With PET-OMAD-S (machine-learned potential), we obtain for ScYAlN3 in P3m1 (remark: without LO-TO splitting) a maximum zone-center phonon frequency (no LO-TO splitting) of 710 cm-1.
Calculations on cubic Ru (ruthenium) in Fm-3m with DFT-LDA yield an isotropic Poisson ratio (VRH) of 0.248, a longitudinal wave speed cL in a polycrystal of 7.102 km s⁻¹, a polycrystalline transverse sound velocity of 4.110 km s⁻¹ and a Debye temperature from elastic wave velocities of 576.5 K. Measurements on Ru (P63/mmc) find a longitudinal speed of sound of 6530 m/s and a transverse speed of sound of 3668 m/s, or 3.668 km/s (polycrystal, 293 K). Measurements on Ru (hcp, P63/mmc) find a Poisson's ratio of 0.25. Measurements on Ru (hexagonal, P63/mmc) find a Debye temperature of 600 K.
With optB88-vdW, we obtain for monoclinic tungsten molybdenum nitride WMo5N6 in C2/m (remark: doubtful: it includes the strain energy of another functional's geometry) an E_form of -0.56 eV/atom.
With MACE-MPA-0 (machine-learned potential), we obtain for monoclinic indium gallium aluminum nitride InGaAlN3 in Cc a volume per atom of 12.5 A^3/atom.
Calculations on cubic manganese silver telluride Mn2AgTe4 in Fd-3m with PET-OMat-S (machine-learned potential) yield a volume per atom of 27.6 A^3/atom.
With DFT-LDA, we obtain for monoclinic intermetallic In3NiSn in Cm a volume per atom of 21.5 A^3/atom.
Calculations on orthorhombic SnZnPAs in Pmm2 (+1% [010] uniaxial strain) with DFT (PBE) (remark: without LO-TO splitting) yield a maximum zone-center phonon frequency (no LO-TO splitting) of 298 cm-1.
With DFT (PBE), we obtain for monoclinic ordered Ge0.8125Si0.1875 in Cm (-0.5% [010] uniaxial strain) a largest Si–ligand distance in the first coordination shell of 2.458 angstrom and a strain averaged over the two transverse directions of 0.091 %.
With SevenNet-0 (machine-learned potential), we obtain for tetragonal calcium sodium oxide CaNaO2 in P4/mmm an E_form of -1.87 eV/atom.
With DFT-LDA, we obtain for monoclinic Ga5P2As2Sb in Cm ((001) plane strained biaxially by +2%) a theoretical minimum direct band gap of 0.308 eV.
Calculations on YAl3N4 in R-3m with DFT (PBEsol) (remark: without LO-TO splitting) yield a maximum zone-center phonon frequency (no LO-TO splitting) of 742 cm-1.
Calculations on trigonal Sn2Si3Ge4C in P3m1 with DFT (PBE) (remark: doubtful: the k-mesh, or the interpolation on it, may be too coarse) yield a D(EF) of 0.258 states/eV per atom.
With SevenNet-0 (machine-learned potential), we obtain for orthorhombic intermetallic LiPdCu in Imma a volume per atom of 15.5 A^3/atom.
Calculations on zinc-blende InP in F-43m (-1% biaxial strain in the (001) plane) with DFT (PBEsol) yield a strain energy of 1.665 meV per atom and a ⟨σ∥⟩ (tension positive) of -0.928 GPa.
With r2SCAN meta-GGA, we obtain for cubic intermetallic ZrGa3 in Pm-3m a volume per atom of 17.1 A^3/atom. In experiments on ZrGa3 (I4/mmm), the volume is 17.21 Å³/atom (diffraction).
With DFT (PBEsol), we obtain for hexagonal LiB (lithium monoboride) in P63/mmc (+2.25% shear deformation between [0001] and [1-100]) a theoretical band gap Eg of 0.00 eV.
Calculations on rutile germanium dioxide with PBE+D3(BJ)-ATM yield a directional harmonic mean hole mass ⟨1/mh*⟩⁻¹ of 1.355 mₑ.
With DFT (PBEsol), we obtain for monoclinic HfGe2SiO8 in C2 an E_form of -2.27 eV/atom.
Calculations on orthorhombic lutetium aluminum hafnium oxide LuAlHfO5 in Amm2 with r2SCAN meta-GGA yield an electron band mass of 0.56 mₑ.
Calculations on trigonal Sn2Ge3Si7 in P3m1 with rSCAN yield a volume per atom of 23.0 A^3/atom.
With DFT (PBE), we obtain for monoclinic gallium(III) selenide ((100) plane strained biaxially by -1%) a strain energy of 1.520 meV per atom and a ⟨σ∥⟩ (tension positive) of -0.758 GPa.
Calculations on TiSiO4 in P-3m1 with MACE-MPA-0 (machine-learned potential) yield a G_VRH of 27.17 GPa, a Young's modulus (Voigt–Reuss–Hill average) of 75.31 GPa, a C11 of 141.2 GPa, a C12 of 82.80 GPa, a C13 of 86.22 GPa and a C33 of 218.9 GPa.
With DFT (PBEsol), we obtain for trigonal rubidium thallium tin fluoride RbTlSnF6 in P3m1 (fixed CsTlSnF6 cell) an electron band mass of 1.22 mₑ.
With PET-OMAD-S+D3(BJ) (machine-learned potential), we obtain for trigonal Ga4Te2SeS in P3m1 a lowest zone-centre optic mode frequency (negative when imaginary) of 26.20 cm-1.